compound  space group  experiment  method  average volume per atom [Å^3/atom]
K4NaAlS4  I-4, #82  -  PBE  29.8
TmPtIn  P-62m, #189  -  r2SCAN  21.0
Au6In3Pb  P-3m1  -  r2SCAN  22.1
NbSiP  P4/nmm, #129  -  r2SCAN  15.2
SnSiS3  Pnma, #62  -  r2SCAN+rVV10  24.3
CaY2Te4  Fd-3m, #227  -  r2SCAN  38.4
NaYCl4  P3  -  r2SCAN+rVV10  21.7
α-MgPd3  -  -  r2SCAN  15.2
CdZn26S27  F-43m, #216  -  r2SCAN  19.8
ThTeSe4  Cmc21, #36  -  optB86b-vdW  31.8
rhombohedral perovskite LaCuO3  -  volume = 11.54 Å³/atom (diffraction)  r2SCAN  11.5
LaCuC  C2/m, #12  -  r2SCAN  18.9
MoAl3  P63/mmc, #194  MoAl3 (Cm): volume = 15.11 Å³/atom (diffraction)  r2SCAN  16.6
ZnInF3  Pm-3m, #221  -  r2SCAN  13.9
TlBiSb2O8  C2, #5  -  r2SCAN+rVV10  13.3
CdGa2Se2S2  C2, #5  -  HSE06+D3  23.3
Ca3Mg4Si4  Immm, #71  -  PBEsol  21.5
X1 phase Y2SiO5  -  Y2SiO5 (C2/c): volume = 13.83 Å³/atom (diffraction)  PBEsol  12.3
AgCuI2  P-4m2, #115  -  r2SCAN+rVV10  30.4
ilmenite-type TiSnO3  R-3, #148  -  vdW-DF-cx  15.2
Na3Sm2Er3Cl18  P-6, #174  -  r2SCAN+rVV10  22.5
NaSrLaF6  P3, #143  -  r2SCAN  14.1
BaZrO3  R-3, #148  BaZrO3 (Pm-3m): volume = 14.73 Å³/atom (diffraction)  r2SCAN+rVV10  16.2
NaLi2Au2  P4/mbm, #127  -  r2SCAN  17.2
GdMg3  Fm-3m, #225  volume = 24.41 Å³/atom (diffraction)  r2SCAN  24.7
Hg3PCl3  P-3m1, #164  -  r2SCAN+rVV10  26.2
Sn2SiO4  Ima2  -  r2SCAN+rVV10  17.2
Rb2BiF5  Cmcm, #63  -  r2SCAN  19.3
Li4TeCl2  Fddd  -  r2SCAN+D4  20.1
K2NaBiBr6  P21/c, #14  -  r2SCAN  33.9
PdSb2F14  P-1, #2  -  r2SCAN+rVV10  14.8
AcMg2Pd2  I4/mmm, #139  -  r2SCAN  22.5